DFT results

Si3C (R3m) (-4.5% uniaxial strain along [1-100]) was studied in LDA, where its near-Fermi-level density of states (DOS, window half-width ≈ 0.2 eV) equals 0.230 states/eV per atom, its mean magnitude of the group velocity on the Fermi surface equals 8.846 10⁵ m/s, its E$_{strained}$ − E$_{unstrained}$ equals 12.05 meV/atom and its σ (uniaxial, tension positive) equals -6.922 GPa. Within PBE, 24R-SiC (R3m) is found to have a m$_{h}$* (harmonic average over directions) of 0.614 m₀. In the lab, SiC (4H, P63mc) shows a hole mass of 1 m_e (density-of-states). α-CdSO4 was studied in PBE0@PBE, where its computed bandgap energy equals 5.69 eV. HfTiNbN3 (Imm2) was studied in PBEsol, where its V/N equals 10.4 A^3/atom. FeCa$_{2}$O$_{2}$Cl$_{2}$ (I4/mmm) was studied in PBEsol, where its V/N equals 15.7 A^3/atom. Within PBEsol, Ni$_{4}$Co$_{2}$FeMn (Pmm2) (+1.5% shear strain between [010] and [001]) is found to have a near-Fermi-level density of states (DOS, window half-width ≈ 0.2 eV) of 0.986 states/eV per atom, a spin polarization near the Fermi level of -8.75 %, a largest on-site spin moment of 2.901 μ_B, an E$_{strained}$ − E$_{unstrained}$ of 1.125 meV/atom and a shear stress τ of 2.284 GPa. Within PBEsol, ZrTiO4 (Cm) (-1.6% uniaxial strain along [010]) is found to have a d$_{max}$ from O to its first coordination shell of 2.290 angstrom and an average transverse strain of 0.445 %. Within r2SCAN, wurtzite ZnTe (P6$_{3}$mc) (-3% uniaxial strain along [0001]) is found to have a V/N of 28.1 A^3/atom. As measured, unstrained ZnTe (P63mc) has a volume of 27.59 Å³/atom (diffraction).